Simulation summary

crystal  symmetry  case  experimental value  theory  remark  result
InYN2  P2_1/m  -  -  DFT (LDA)  doubtful: it includes the strain energy of another functional's geometry  formation energy -1.09 eV/atom
SnSeTe  -  isolated sheet  -  DFT-PBEsol  -  density of states within about 0.2 eV of the Fermi level 0.626 states/eV per atom
SiGe  P1  at 5 GPa  Si0.5Ge0.5 (diamond-type random alloy, Fd-3m): highest zone-centre phonon = 490 cm⁻¹ (film, 300 K, Raman scattering)  SevenNet-0 (machine-learned potential)  doubtful; without LO-TO splitting  highest zone-center phonon 388 cm-1
NiCo4Si10  C2/m  -  -  PET-OMat-S (machine-learned potential)  -  bulk modulus 164 GPa
Sn7Si  P3m1  -  -  DFT-PBEsol  -  volume 34.6 Å³/atom
TiHf4C5  Immm  biaxial ε∥ = -0.8%, (100) plane  -  DFT-r2SCAN  -  density of states within about 0.2 eV of the Fermi level 0.121 states/eV per atom; energy relative to the unstrained cell 2.901 meV/atom; mean in-plane stress, positive in tension -4.792 GPa
SnGeSSe  -  sheet, +2% biaxial strain in its plane  -  DFT-PBEsol  doubtful  electron affinity 3.91 eV
Hf2BaO5  C2/m  under uniaxial strain of +2.25% in the [010] direction, other dimensions fixed  -  DFT-PBEsol  -  mean distance to the nearest neighbour 2.096 Å; shortest distance from Hf to its first shell of neighbours 1.922 Å; longest distance from Hf to its first shell of neighbours 2.347 Å
Al2Ni3Mn  P4/mmm  -  -  MACE-MPA-0 (machine-learned potential)  -  volume 12.2 Å³/atom
Cu2PF  R-3m  -  -  PET-MAD-S 1.6 (machine-learned potential)  -  volume 12.4 Å³/atom
GaScO3  Cm  -  -  DFT-r2SCAN  -  volume 11.2 Å³/atom
Ag3Ca3SbPAs  P-6  -  -  rSCAN  -  calculated band gap 0.00 eV
TaY2SbO8  Cm  -  -  HSEsol  -  calculated band gap 4.82 eV
AlMgSe2I  P2/m  -  -  DFT-PBE  -  electron effective mass 0.17 m_e
HgCdSe2  P3m1  biaxial ε∥ = -1%, (0001) plane  -  DFT-PBE  -  volume 30.0 Å³/atom
WMoO6  -  sheet, +1% uniaxial strain along a shortest lattice vector  -  DFT-HSE06  doubtful  electron affinity 6.84 eV
Ti2SnPbO6  P4/mmm  keeping the PbSnZr2O6 lattice  -  optB88-vdW  -  calculated band gap 1.48 eV
ZrHf2S6  -  isolated sheet, under an in-plane biaxial strain of -1%  -  rev-vdW-DF2  -  electron affinity 5.44 eV
Cr2WHfN4  P3m1  -  -  DFT-PBE  doubtful: it includes the strain energy of another functional's geometry  formation energy -0.57 eV/atom
Cd3SSeTe  P3m1  -  -  DFT-PBE  doubtful: the gap is so narrow that the bands may be crossed or inverted  calculated smallest direct gap 0.021 eV
Al2PAs  R3m  +2.25% biaxial strain in the (11-20) plane, other dimensions held  -  HSE06@PBE  -  calculated smallest direct gap 2.689 eV
tin dioxide  P4_2/nmc  -  SnO2 (rutile, P42/mnm): highest zone-centre phonon = 779.2 cm⁻¹ (powder, Raman)  SevenNet-l3i5 (machine-learned potential)  without LO-TO splitting  highest zone-center phonon 676 cm-1
Mn2Na2AsSb  P4mm  biaxial ε∥ = -2.25%, (001) plane  -  DFT-PBEsol  -  strain normal to the (001) plane 1.734 %
wurtzite cadmium sulphide  P6_3mc  biaxial ε∥ = -1.6%, (0001) plane  unstrained CdS (P63mc): density = 4.8 g/cm³ (Ag-activated scintillator); unstrained CdS (wurtzite, P63mc): a = 4.137, c = 6.717 Å  DFT-PBE  -  lattice constant a 4.133 Å; lattice constant c 6.931 Å; density 4.679 g/cm³; mean distance to the nearest neighbour 2.551 Å; shortest distance from S to its first shell of neighbours 2.551 Å; longest distance from S to its first shell of neighbours 2.564 Å
Fe2K3O4  Fdd2  -  -  PBE+U  -  largest spin moment on one atom 4.150 μB
Cd2HgSeTe2  I-4m2  -  -  revPBE+D3(BJ)  -  bulk modulus 45 GPa
rock-salt TaC  Fm-3m  -  bulk modulus = 344 GPa (room-temperature experiment of Brown et al. 1966)  MS2  -  bulk modulus 349 GPa
Pt3Fe  P4/mmm  +3.6% biaxial strain in the (001) plane, other dimensions held  unstrained Pt3Fe (Cu3Au type, Pm-3m): ordered moment = 3.3 μB (for Fe, 0 K, saturation moment)  LDA (VWN)  -  density of states within about 0.4 eV of the Fermi level 1.077 states/eV per atom; largest spin moment on one atom 3.350 μB
RbAsF6  R-3  -  -  DFT-PBEsol  -  volume 15.4 Å³/atom
tungsten(VI) dichloride dioxide  Pmc2_1  -  -  r²SCAN+rVV10  doubtful  hole mass (harmonic mean over directions) 1.746 m_e
ReWS4  Cm  biaxial ε∥ = -1.5%, (100) plane  -  PBE+D3(BJ)  -  volume 16.9 Å³/atom
Ga5P3As2  R3m  -1.5% biaxial strain in the (0001) plane  -  vdW-DF2  -  energy relative to the unstrained cell 4.786 meV/atom; mean in-plane stress, positive in tension -2.125 GPa